Compound & Space group & System & Functional & Remark & Result & experiment \\
\hline
Ni2PtCoSi4 & #11 & under biaxial strain of -0.8% in the (001) plane & SevenNet-0 (machine-learned potential) & - & energy relative to the unstrained cell 0.957 meV/atom; mean in-plane stress, positive in tension -1.500 GPa & - \\
Sn2CuAu & #156 & [0001] axis strained uniaxially by -2% & PET-OMat-S (machine-learned potential) & - & volume 21.4 Å³/atom & - \\
CeLaCo2Si2 & P4mm & - & PET-OMat-S (machine-learned potential) & - & bulk modulus 77 GPa & - \\
Li2HgI4 & P-42m & - & DFT-HSE06 & - & calculated band gap 2.61 eV & - \\
Ruddlesden-Popper barium orthoplumbate & - & external pressure of 20 GPa & vdW-DF-C09 & - & volume 15.4 Å³/atom & Ba2PbO4 (I4/mmm) at ambient pressure: volume = 17.44 Å³/atom (diffraction) \\
ZrAl2MgO6 & #155 & - & DFT (LDA) & - & calculated smallest direct gap 3.810 eV & - \\
GeBi3SbS7 & P3m1 & - & DFT-r2SCAN & doubtful: it includes the strain energy of another functional's geometry & formation energy -0.32 eV/atom & - \\
ordered Sn0.25Si0.25Ge0.5 & #122 & under biaxial strain of -1% in the (001) plane & DFT-PBEsol & - & lattice constant a 5.773 Å; lattice constant c 11.67 Å; density 4.987 g/cm³; mean distance to the nearest neighbour 2.459 Å; shortest distance from Si to its first shell of neighbours 2.405 Å; longest distance from Si to its first shell of neighbours 2.405 Å & - \\
Ni2Lu2BaO7 & #12 & - & PBE+U & - & volume 12.1 Å³/atom & - \\
ordered In0.8Ga0.2Bi & #119 & - & r2SCAN+rVV10 & - & calculated band gap 0.00 eV & - \\
AlB3N4 & R3m & - & GFN1-xTB (tight binding) & doubtful & hole mass (harmonic mean over directions) 2.231 m_e & - \\
Cs2Ge2Cl5Br & #65 & - & DFT-r2SCAN & - & calculated smallest direct gap 0.689 eV & - \\